Calculated properties

Calculations on Pd3Cu3Sn2 in R-3m, No. 166 (at 16 gigapascals) with revPBE yield a density of states within about 0.2 eV of the Fermi level of 0.276 states/eV per atom.
With PBE, we obtain for Cu4In3Sn in Pmm2 (+1.2% uniaxial strain along [001]) a density of states within about 0.2 eV of the Fermi level of 0.324 states/eV per atom and a uniaxial stress, positive in tension of 1.236 GPa.
Calculations on La2Au4AgSn in R-3m, No. 166 with PBEsol yield a density of states within about 0.2 eV of the Fermi level of 0.395 states/eV per atom.
Calculations on GaAlNSb in P3m1, No. 156 with AM05 yield a density of states within about 0.2 eV of the Fermi level of 0.271 states/eV per atom.
With PBE, we obtain for HfTiSi2 in Pmc21 a density of states within about 0.2 eV of the Fermi level of 0.276 states/eV per atom.
With r2SCAN, we obtain for LuI2 in Fm-3m a density of states within about 0.2 eV of the Fermi level of 0.795 states/eV per atom and a mean Fermi velocity of 4.179 10⁵ m/s.
With PBEsol, we obtain for HfCoNiSi2 in I-4m2, No. 119 (under biaxial strain of +3.6% in the (110) plane) a density of states within about 0.2 eV of the Fermi level of 0.692 states/eV per atom, a spin polarisation near the Fermi level of -1.14 %, a largest spin moment on one atom of 0.248 μB, an energy relative to the unstrained cell of 36.22 meV/atom and a mean in-plane stress, positive in tension of 11.90 GPa.
With PBEsol, we obtain for Au (gold) a density of states within about 0.2 eV of the Fermi level of 0.283 states/eV per atom, a mean Fermi velocity of 13.39 10⁵ m/s, a shear modulus (Hill average) of 24.86 GPa, a Young's modulus (Hill average) of 71.27 GPa, an elastic constant C44 of 37.00 GPa and a transverse speed of sound in a polycrystal of 1.135 km/s. Measurements on it find a shear modulus of 28.5 GPa (polycrystal, hard drawn), a Young's modulus of 80 GPa, a C44 of 42 GPa (fcc, 298 K) and a transverse speed of sound of 1.2 km/s (polycrystal, 295 K).
With LDA, we obtain for CaBe2Ge2 in P4/nmm a density of states within about 0.2 eV of the Fermi level of 0.159 states/eV per atom.
With SCAN, we obtain for MoGeO4 in Cmmm, No. 65 a density of states within about 0.2 eV of the Fermi level of 0.363 states/eV per atom.
Calculations on W3GeSi5 in Fmm2, No. 42 (at 4 gigapascals) with PBE (remark: doubtful) yield a density of states within about 0.2 eV of the Fermi level of 0.101 states/eV per atom.
Calculations on Ru2GeSi in Pmn21 with LDA yield a density of states within about 0.2 eV of the Fermi level of 0.709 states/eV per atom.
With rev-vdW-DF2, we obtain for AuPb2Sn2 in Ccc2, No. 37 ((001)-plane biaxial strain: +2%, cell clamped out of plane) a density of states within about 0.2 eV of the Fermi level of 0.563 states/eV per atom, an energy relative to the unstrained cell of 6.356 meV/atom and a mean in-plane stress, positive in tension of 1.622 GPa.
With PBE, we obtain for InNaO in P4/mmm, No. 123 (under biaxial strain of +2.25% in the (110) plane) a density of states within about 0.2 eV of the Fermi level of 0.229 states/eV per atom, an energy relative to the unstrained cell of 6.790 meV/atom and a mean in-plane stress, positive in tension of 2.756 GPa.
Calculations on Ti3SeS2 in Cm, No. 8 (+0.8% axial strain in the [100] direction) with GFN1-xTB (tight binding) yield a density of states within about 0.2 eV of the Fermi level of 2.014 states/eV per atom.
Calculations on Pt2Ni2SiGe3 in Pm, No. 6 (under biaxial strain of +3% in the (001) plane) with PBEsol yield a density of states within about 0.2 eV of the Fermi level of 0.306 states/eV per atom, an energy relative to the unstrained cell of 16.98 meV/atom and a mean in-plane stress, positive in tension of 6.215 GPa.
Calculations on rutile tungsten dioxide with LDA yield a density of states within about 0.2 eV of the Fermi level of 0.283 states/eV per atom.
Calculations on ReMn5Pt2 in P4/mmm with r²SCAN+rVV10 yield a density of states within about 0.2 eV of the Fermi level of 0.770 states/eV per atom, a spin polarisation near the Fermi level of -22.73 % and a largest spin moment on one atom of 3.777 μB.
Calculations on Zr3Mo3Si2 in R32, No. 155 (under biaxial strain of -1% in the (0001) plane) with PBEsol yield a density of states within about 0.2 eV of the Fermi level of 1.091 states/eV per atom, an energy relative to the unstrained cell of 3.157 meV/atom and a mean in-plane stress, positive in tension of -2.866 GPa.
With PBE+D3(BJ), we obtain for Au2Ga2S3Se in P3m1, No. 156 (at the lattice parameters of In2Ga2S3Se) a density of states within about 0.2 eV of the Fermi level of 0.660 states/eV per atom.
Calculations on W3Ge2Si4 in C2/m (+1.5% shear strain between [001] and [010]) with PBE yield a density of states within about 0.2 eV of the Fermi level of 0.128 states/eV per atom.
With LDA, we obtain for AgNi in P4/mmm, No. 123 (+2.4% axial strain in the [001] direction) a density of states within about 0.2 eV of the Fermi level of 1.506 states/eV per atom, a mean Fermi velocity of 2.500 10⁵ m/s, a spin polarisation near the Fermi level of -39.03 % and a largest spin moment on one atom of 0.198 μB.
With rev-vdW-DF2, we obtain for V2SeS in C2/m (-2.25% uniaxial strain along [010]) a density of states within about 0.2 eV of the Fermi level of 0.982 states/eV per atom.
With PBEsol, we obtain for BaPb3 in Pm-3m, No. 221 (at the lattice parameters of CaPb3) (remark: doubtful) a density of states within about 0.2 eV of the Fermi level of 0.236 states/eV per atom and a mean Fermi velocity of 5.302 10⁵ m/s.